Simulation summary

Within TPSS, rock salt silicon carbide is found to have a density of states N(E) averaged over approximately E_F ± 0.2 eV of 0.126 states/eV per atom.
BaSrAu10 (P6/mmm) (+0.8% uniaxial strain along [0001]) was studied in PBEsol, where its computed band gap equals 0.0 eV.
GePSbZn (Pmm2, orthorhombic) was studied in PBE, where its crystal density equals 4.857 g/cm3, its average nearest-neighbor distance equals 2.467 Å, its unit cell dimension a equals 4.046 Å, its lattice parameter b equals 4.134 Å, its lattice constant c equals 5.944 Å and its mean distance between the germanium site and the 4 closest atoms equals 2.550 Å.
Sn2STe (P4/mmm) (at 2 GPa) was studied in PBE, where its computed band gap equals 0.0 eV.
SnCd2SeTe2 (Imm2) was studied in PBE, where its E_form equals -0.3 eV atom⁻¹.
MoNb (R-3m, rhombohedral) was studied in PBEsol, where its atomic volume equals 17 Å³/atom.
anatase titanium dioxide (I4_1/amd, tetragonal) (uniaxial strain ε = -2.25% along [001]) was studied in Buckingham (force field), where its atomic volume equals 11 Å³/atom. In the lab, unstrained TiO2 (I41/amd) shows a volume of 11.36 Å³/atom (diffraction).
CO4Ti (I4_1/amd, tetragonal) was studied in MACE-MPA-0 (machine-learned potential), where its atomic volume equals 9 Å³/atom.
Within rVV10, Hf3S3Se7Zr2 (P3m1, trigonal) (ε_biax = -0.75% in the (0001) plane) is found to have a computed minimum direct band gap of 0.908 eV.
Within LDA, Sn3Si4C3Ge4 (R3m) is found to have a density of states N(E) averaged over approximately E_F ± 0.4 eV of 0.274 states/eV per atom.
Within MACE-MPA-0 (machine-learned potential), PZT 50/50 (Pmm2, orthorhombic) (ε_biax = +2.25% in the (010) plane) (remark: doubtful: it relaxed to a cell whose proportions differ from the given one's by over 8%) is found to have an atomic volume of 15 Å³/atom.
Within r2SCAN, InAl2As2P (P3m1) is found to have a crystal density of 4.065 g/cm3, an average nearest-neighbor distance of 2.439 Å, a unit cell dimension a of 4.069 Å, a lattice constant c of 9.959 Å and a mean distance between the phosphorus site and the 4 closest atoms of 2.481 Å.
Within optB88-vdW, beta-quartz silica (ε_biax = +1.2% in the (10-10) plane) is found to have a computed minimum direct band gap of 5.743 eV. When unstrained SiO2 (P42/mnm) is measured, the optical gap is 8.75 eV (single crystal, 290 K, optical absorption threshold).
Al3GaN4 (R-3m, rhombohedral) (ε_biax = -1.5% in the (11-20) plane) was studied in PBE, where its atomic volume equals 9 Å³/atom.
Within r2SCAN, Mg2CdZn3O6 (Cm) (-2.25% uniaxial strain along [001], other dimensions held) (remark: doubtful: two programs disagree under PBEsol) is found to have a harmonic mean of the directional hole effective masses of 0.933 m₀.
lithium nitrate (R3m, rhombohedral) was studied in PBE0@PBE, where its computed band gap equals 5.4 eV.
Ge2SiSn (Pm, monoclinic) (strained +4.5% in shear between [001] and [010]) was studied in HSE06, where its computed band gap equals 0.4 eV.
Within PBEsol, TaWAs2 (Pmm2) (-1.5% uniaxial strain along [001], other dimensions held) is found to have a density of states N(E) averaged over approximately E_F ± 0.2 eV of 0.395 states/eV per atom, an average v_F of 4.598 10⁵ m/s, an elastic strain energy of 3.413 meV per atom and a stress along the uniaxial loading direction (positive for tension) of -4.486 GPa.
BaO12P4Sr (P2/m, monoclinic) was studied in MACE-MPA-0+D3(BJ) (machine-learned potential) (remark: without LO-TO splitting), where its highest optical phonon frequency at Γ equals 903 cm⁻¹.
An isolated sheet of Al4SSe2Te (+4% in-plane uniaxial strain perpendicular to the shortest lattice vector) was studied in PBE0@PBE, where its computed minimum direct band gap equals 3.031 eV.
Within CHGNet 0.3.0+D3(BJ) (machine-learned potential), MoS8W3 (P-6m2, hexagonal) (remark: without LO-TO splitting) is found to have a highest optical phonon frequency at Γ of 422 cm⁻¹.
AgGeLi2 (R-3m, rhombohedral) (at 6 GPa) was studied in PBE, where its change in cell volume equals -8.948 %.
Within PBEsol, AuCuTe (Cmcm, orthorhombic) is found to have an E_form of 0.1 eV atom⁻¹.
Within PBEsol, AlAs4Ga4Sb (Imm2, orthorhombic) (uniaxial strain ε = -1.2% along [001]) is found to have an atomic volume of 24 Å³/atom.